Relaxed structures from a DFT study of Cl on O's site in ZrO2 (Pca21)

They can include metastable forms and reference structures, such as a clean host or a free molecule. Learned potentials proposed many of the starting structures, and made any amorphous part.

A periodic cell (ClO63Zr32, charge -3), relaxed in r2SCAN with forces of up to 0.33 eV/Å left:
96
Lattice="10.5722 0 0 5.2861 -10.1442 0 5.2861 0 -10.1948" pbc="T T T"
Zr 16.038 -8.979 -10.17
Zr 8.141 -1.251 -10.165
Zr 18.709 -6.259 -10.148
Zr 13.261 -1.345 -10.076
O 19.964 -9.985 -8.966
O 11.928 -5.19 -8.953
O 9.188 -4.518 -8.985
O 6.751 -0.157 -8.967
O 14.731 -10.028 -8.9
O 17.19 -5.277 -8.938
O 14.578 -4.916 -8.946
O 11.58 -2.542 -8.868
O 12.097 -0.034 -8.948
O 13.897 -7.312 -8.371
O 5.994 -2.858 -8.404
O 16.535 -7.932 -8.349
O 8.562 -7.115 -8.318
O 13.991 -2.193 -8.309
Cl 11.138 -7.919 -8.214
O 8.633 -2.104 -8.245
Zr 18.363 -8.885 -7.673
Zr 15.672 -6.222 -7.671
Zr 5.154 -1.161 -7.67
Zr 13.263 -9.102 -7.619
Zr 7.702 -3.9 -7.641
Zr 12.898 -3.876 -7.607
Zr 10.264 -5.741 -7.537
Zr 10.488 -1.424 -7.521
O 9.217 -9.866 -6.397
O 6.485 -5.271 -6.382
O 14.478 -4.838 -6.383
O 6.581 -0.205 -6.399
O 11.857 -0.159 -6.406
O 14.541 -9.985 -6.332
O 11.994 -5.421 -6.324
O 9 -4.687 -6.182
O 12.49 -2.777 -5.868
O 7.234 -7.963 -5.799
O 15.184 -7.273 -5.824
O 7.152 -2.846 -5.795
O 4.594 -2.13 -5.821
O 12.615 -8.063 -5.742
O 9.884 -7.145 -5.723
O 9.889 -2.115 -5.661
Zr 10.775 -3.957 -5.198
Zr 16.052 -8.995 -5.109
Zr 10.783 -8.894 -5.133
Zr 8.087 -6.273 -5.074
Zr 13.424 -6.273 -5.111
Zr 5.417 -3.877 -5.129
Zr 8.088 -1.197 -5.089
Zr 13.414 -1.125 -5.146
O 12.001 -0.208 -3.852
O 14.636 -9.962 -3.806
O 9.36 -9.935 -3.83
O 6.666 -5.29 -3.849
O 12.009 -5.295 -3.803
O 9.36 -4.922 -3.783
O 14.629 -4.906 -3.834
O 6.698 -0.201 -3.818
O 5.995 -8.009 -3.258
O 11.261 -7.978 -3.255
O 13.919 -7.301 -3.263
O 5.962 -2.914 -3.296
O 3.337 -2.204 -3.33
O 8.608 -2.226 -3.292
O 8.603 -7.272 -3.22
O 11.294 -2.92 -3.248
Zr 7.778 -8.996 -2.551
Zr 5.093 -6.309 -2.579
Zr 7.772 -3.952 -2.622
Zr 13.044 -3.897 -2.552
Zr 10.362 -1.271 -2.589
Zr 5.112 -1.204 -2.579
Zr 13.036 -8.987 -2.527
Zr 10.418 -6.262 -2.545
O 14.37 -10.06 -1.294
O 9.125 -9.984 -1.254
O 6.521 -5.362 -1.312
O 11.782 -5.261 -1.276
O 3.883 -4.957 -1.316
O 9.128 -4.919 -1.274
O 1.22 -0.296 -1.341
O 6.446 -0.215 -1.265
O 7.222 -2.931 -0.923
O 4.548 -7.384 -0.788
O 4.526 -2.249 -0.826
O 7.192 -8.027 -0.708
O 12.491 -7.94 -0.734
O 9.837 -7.28 -0.711
O 1.942 -2.919 -0.7
O 9.837 -2.228 -0.718
Zr 5.379 -9.137 -0.197
Zr 5.477 -3.939 -0.104
Zr 8.07 -6.288 -0.007
Zr 10.706 -3.926 -0.007
